Calculated properties

The (010) surface of In3AlGaN2As3 (Cm) (3.9 Å thick) was studied in DFT (LDA), where its computed Eg^dir equals 1.964 eV.

The (11-20) surface of Ga3Al2P3As2 (R3m) (5.8 Å film) was studied in DFT-PBE, where its computed Eg^dir equals 0.402 eV.

Measurements on bulk SnS2 (CdI2 type (C6), P-3m1) find a smallest direct gap of 2.88 eV (direct transition, optical absorption). Within r2SCAN+D3(BJ), the (110) surface of SnS2 (I-42d) (12.2 Å thick) is found to have a computed Eg^dir of 1.895 eV.

Within DFT-r2SCAN, a (001) film of SiO2 (about 8 Å thick, with Hf for the outermost Si) is found to have a computed Eg^dir of 1.456 eV.

The (010) surface of Mg2CdZnO4 (Cm) (6.7 Å thick) was studied in DFT-HSE06, where its computed Eg^dir equals 3.220 eV.

Within RPBE, the (100) surface of In2GaP3 (I-4m2) (6.1 Å thick) is found to have a computed Eg^dir of 0.944 eV.

In the lab, bulk InGaO3 (β-Ga2O3 type, C2/m) shows a band gap of 3.3 eV (approximate). The (0001) surface of InGaO3 (R-3) (18.8 Å thick) was studied in DFT-PBEsol, where its computed Eg^dir equals 1.663 eV.

MgCd4Se5 (R3m) was studied in DFT-PBE, where its computed Eg^dir equals 0.733 eV.

The (100) surface of Li2ScInO4 (I-4m2) (4.2 Å thick) was studied in DFT-PBE, where its computed Eg^dir equals 2.730 eV.

Within DFT (LDA), the (11-20) surface of ScGaN2 (P3m1) (10.2 Å thick) is found to have a computed Eg^dir of 1.831 eV.

Within DFT-PBEsol, a film, in (11-20) orientation, of LiGaSe2 (approximately 8 Å thick, indexed in the ordered unit cell, with Te on the outermost Se sites) is found to have a computed Eg^dir of 1.191 eV.

Within HSEsol, the (11-20) surface of TiSiC2 (P3m1) (4.9 Å thick) is found to have a computed Eg^dir of 1.298 eV.

A 2D sheet of Sb2Te3 (R-3m) (thickness of 3 layers) was studied in RPBE+D3, where its computed Eg^dir equals 0.279 eV.

Experiment gives ZnP2 (P43212) a smallest direct gap of 2.46 eV (optical spectra). α-ZnP2 (P43212) was studied in DFT-PBE, where its computed Eg^dir equals 1.528 eV.

When CuInSeS (alloy, I-42d) is measured, the band gap is 1.2 eV. Within HSEsol, CuInSeS (Cc) is found to have a computed Eg^dir of 0.943 eV.

A 2D sheet of Sb4Se3Te3 (Cm) (layer number N = 1) was studied in HSE06+D3(BJ), where its computed Eg^dir equals 1.248 eV.

Experimentally, MgZnO2 (alloy, P63mc) has a band gap of 4.5 eV (film). The (11-20) surface of MgZnO2 (R-3m) (9.0 Å thick) was studied in DFT-PBE, where its computed Eg^dir equals 1.153 eV.

Within HSE06@PBE, a film, in (110) orientation, of ZnSnSb2 (ca. 9 Å thick) is found to have a computed Eg^dir of 1.028 eV.

As measured, In5P3As2 (alloy, F-43m) has a band gap of 0.93 eV (film, 4 K, photoluminescence). Within PBE+D3(BJ), the (100) surface of In5P3As2 (I-4m2) (4.2 Å thick) is found to have a computed Eg^dir of 1.715 eV.

The (100) surface of Ga2AlAs3 (Imm2) (10.2 Å thick) was studied in PBEsol+D3(BJ), where its computed Eg^dir equals 1.189 eV.

PtPdSe2S2 (P21/c) was studied in HSE06@PBE, where its computed Eg^dir equals 1.513 eV.

Within PBE0@PBE, the (11-20) surface of Cd2SSe (P3m1) (4.2 Å thick) is found to have a computed Eg^dir of 3.856 eV.

A sheet of Ga2Te2ClI (P2/m) (3 layers) was studied in PBE+D3(BJ), where its computed Eg^dir equals 1.582 eV.

FeTeS (Pmn21) was studied in LAK, where its computed Eg^dir equals 0.888 eV.

In experiments on bulk SiC (3C, F-43m), the smallest direct gap is 6.0 eV (298 K). The (10-10) surface of 2H-SiC (d_slab = 10.6 Å, hydrogen termination) was studied in DFT (LDA), where its computed Eg^dir equals 2.984 eV.

Experimentally, RuSi0.5Ge0.5 (alloy, P213) has a band gap of 0.2 eV (electrical transport). Within DFT (LDA), Ru2GeSi (P21) (remark: doubtful: the gap is so narrow that the bands may be crossed or inverted) is found to have a computed Eg^dir of 0.255 eV.

alpha-cristobalite-like CO2 was studied in DFT-PBE, where its computed Eg^dir equals 6.771 eV.

The (010) surface of Ge2N2O (Cmc21) (5.8 Å thick) was studied in HSE06@PBE, where its computed Eg^dir equals 2.720 eV.

In2SeS (P63mc) was studied in MS2, where its computed Eg^dir equals 0.910 eV.

PbSnO2 (P4/nmm) was studied in DFT-PBEsol, where its computed Eg^dir equals 1.620 eV.

Within DFT-HSE06, GeSiN2O (Cm) is found to have a computed Eg^dir of 5.307 eV.

In experiments on YTaO4 (C2/c), the optical gap is 5.0 eV (single crystal, absorption edge from Tauc plots of polarized transmittance). M'-YTaO4 (P2/c) was studied in PBE0@PBE, where its computed Eg^dir equals 7.047 eV.